Simulation summary

NaBrO3 in P213 was studied in r2SCAN+rVV10, where its binding energy per atom relative to free atoms equals 2.89 eV per atom.
Within vdW-DF3-opt2, TiAl3-type Pd$_3$Ta is found to have a mean atomic volume of 15.2 A^3/atom. In the lab, it shows a volume of 15.01 Å³/atom (diffraction).
cubic YB$_6$ in Pm$\bar{3}$m was studied in PBE, where its isotropic modulus of rigidity equals 77.9 GPa, its E$_{iso}$ equals 203 GPa, its ν$_{iso}$ equals 0.304, its single-crystal elastic constant C11 equals 458 GPa, its single-crystal elastic constant C12 equals 30.5 GPa and its single-crystal elastic constant C13 equals 30.5 GPa. In the lab, it shows a Young's modulus of 383 GPa.
pyrite-type NiSe$_2$ was studied in optB88-vdW, where its magnetization M equals 0.00 Bohr magnetons per atom.
Within HSE06+D3, Li2ZrF6 in P-31m is found to have a mean atomic volume of 10.8 A^3/atom. In the lab, Li2ZrF6 (P-31m) shows a volume of 11.09 Å³/atom (diffraction).
defect chalcopyrite In$_2$CdTe$_4$ (geometry: r2SCAN-rVV10) was studied in r2SCAN with spin-orbit coupling, where its calculated smallest direct gap equals 1.10 eV. Measurements on In2CdTe4 (I-4) find a smallest direct gap of 1.25 eV (293 K, unpolarized, optical absorption).
orthorhombic VAgRb$_2$S$_4$ in Fddd was studied in HSE06+D3, where its calculated E$_g$ equals 2.40 eV.
rock-salt YN in Fm$\bar{3}$m was studied in HSEsol, where its lattice constant a equals 4.850 Å. Measurements on YN (Fm-3m) find a = 4.877 Å (NaCl type, 296 K).
orthorhombic Tl$_3$PS$_4$ in Pnma was studied in HSE06, corrected for spin-orbit coupling, where its formation energy per atom equals -0.42 eV per atom.
cubic V$_2$FeO$_4$ was studied in vdW-DF2, where its lattice constant a equals 8.573 Å. In experiments on it, a = 8.454 Å (cubic spinel, 298 K).
KF in Fm-3m was studied in PBE, where its lattice constant a equals 5.414 Å. Measurements on it find a = 5.347 Å (298 K).
orthorhombic MnTbO$_3$ in Pnma was studied in r2SCAN+D4, where its lattice constant a equals 5.819 Å, its unit-cell parameter b equals 7.359 Å and its cell length c equals 5.260 Å. Measurements on it find a = 5.838 Å (295 K, neutron diffraction, on the paper's own axes).
Within HSEsol, Co2SiO4 in Pnma is found to have a calculated smallest direct gap of 3.89 eV.
Within LDA, cubic Sn$_2$Ir in Fm$\bar{3}$m is found to have a formation energy per atom of -0.30 eV per atom.
FeB-type NiY was studied in vdW-DF2, where its formation energy per atom equals -0.59 eV per atom.
Na2MoO4 in Fd-3m was studied in optB88-vdW, where its mean atomic volume equals 13.5 A^3/atom. Measurements on Na2MoO4 (Fd-3m) find a volume of 13.50 Å³/atom (298 K, diffraction).